Simulation summary

With GGA-PBE, we obtain for Al2Ga2N3P in Cm (+1.2% uniaxial strain parallel to [010]) a longest distance from Ga to its first shell of neighbours of 2.231 Å and a mean transverse strain of -0.302 %. Calculations on an ultrathin sheet of PbSeO3 with GGA-PBE yield an electron affinity of 5.19 eV. Calculations on In2TeSe in R3m (-4.5% equibiaxial strain in (0001)) with PET-OMAD-S+D3(BJ) (machine-learned potential) yield a lowest optical phonon at the zone centre (negative if imaginary) of 23.47 cm⁻¹. With GGA-PBE, we obtain for Ti2CN in Pmm2 (+2.4% equibiaxial strain in (100)) a volume of 10.7 Å³ per atom. With PET-OMAD-S (machine-learned potential), we obtain for WTaAs2 in Pmm2 (-1.5% uniaxial strain parallel to [001]) an energy relative to the unstrained cell of 1.910 meV/atom and a uniaxial stress, positive in tension of -2.526 GPa. Experiment gives unstrained TiO2 (P42/mnm) a volume of 10.38 Å³/atom (diffraction). Calculations on TiO2 in P3121 (-1.5% uniaxial strain parallel to [0001]) with GGA-PBE yield a volume of 20.1 Å³ per atom. With GGA-PBEsol, we obtain for Na4MgAu in I422 (-1.5% biaxial strain in the (110) plane) a strain normal to the (110) plane of 1.023 %. Calculations on δ-WN (+3.6% uniaxial strain parallel to [1-100]) with PET-MAD-S 1.6 (machine-learned potential) yield a lowest optical phonon at the zone centre (negative if imaginary) of 390.5 cm⁻¹. In the lab, AuScGe (P63mc) shows a volume of 18.34 Å³/atom (diffraction). With GGA-PBE, we obtain for AuScGe in P63mc a volume of 19.0 Å³ per atom. With GFN1-xTB (tight binding), we obtain for AlGa5P6 in Cm (+4.5% (001) biaxial strain, out-of-plane dimension fixed) an energy relative to the unstrained cell of 40.74 meV/atom and a mean in-plane stress, positive in tension of 5.857 GPa. Measurements on unstrained FeB (Pnma) find an ordered moment of 1.1 μB (for Fe, 4 K, magnetisation). With DFT-LDA, we obtain for FeB in Pnma (+2% equibiaxial strain in (010)) a density of states within about 0.2 eV of the Fermi level of 0.782 states/eV per atom, a spin polarisation near the Fermi level of -74.45 % and a largest spin moment on one atom of 1.159 μB. With GGA-PBE, we obtain for Cr2Zr3HfN6 in P-3m1 a density of states within about 0.4 eV of the Fermi level of 0.356 states/eV per atom, a spin polarisation near the Fermi level of 23.83 % and a largest spin moment on one atom of 2.425 μB. Calculations on Cs2SnI6 in Fm-3m (-2% uniaxial strain along [001]) with PET-OMAD-S (machine-learned potential) (remark: without LO-TO splitting) yield a highest zone-center phonon frequency of 162 cm⁻¹. Calculations on AlGa2As3 in P3m1 (-1% uniaxial strain parallel to [11-20]) with GFN1-xTB (tight binding) yield a volume of 23.1 Å³ per atom. With MACE-MPA-0 (machine-learned potential), we obtain for TaScLa2O7 in Cmmm a formation energy of -3.35 eV per atom. Calculations on Rb2Te in P63/mmc (under an applied pressure of 3 GPa) with SCAN yield a mean electron effective mass of 0.28 electron masses. Calculations on ZrTi2N3 in C2/c with r²SCAN yield a density of states within about 0.4 eV of the Fermi level of 0.427 states/eV per atom and an energy relative to the Immm order of 0.710 meV/atom. With GGA-PBE, we obtain for MoW3GeSi7 in I4mm (-3% equibiaxial strain in (110)) a lattice constant a of 4.555 Å, a lattice constant c of 15.34 Å, a density of 9.572 g/cm³, a mean distance to the nearest neighbour of 2.537 Å, a shortest distance from Si to its first shell of neighbours of 2.519 Å and a longest distance from Si to its first shell of neighbours of 2.639 Å. Calculations on GaB7N4P4 in Pmm2 with rev-vdW-DF2 (remark: doubtful: the gap is so narrow that the bands may be crossed or inverted) yield a computed smallest direct gap of 0.483 eV. With r2SCAN+D3(BJ), we obtain for BaTl2 in P63/mmc (remark: doubtful) a density of states within about 0.2 eV of the Fermi level of 0.145 states/eV per atom. Calculations on Al2ScLaO6 in I-42m with r²SCAN yield a volume of 10.2 Å³ per atom. Calculations on Ag6TeSe5 in P3m1 (-1.5% uniaxial strain parallel to [0001]) with PET-OMat-S (machine-learned potential) yield an energy relative to the unstrained cell of 1.268 meV/atom and a uniaxial stress, positive in tension of -0.977 GPa. Calculations on AlGa3O6 in R3 (+1.6% equibiaxial strain in (0001)) with r2SCAN+D4 yield a hole mass (harmonic mean over directions) of 1.707 m_e, an energy relative to the unstrained cell of 7.911 meV/atom and a mean in-plane stress, positive in tension of 8.248 GPa. With TASK, we obtain for Ga2InP3 in R3 (under an applied pressure of 3 GPa) a mean electron effective mass of 0.19 electron masses.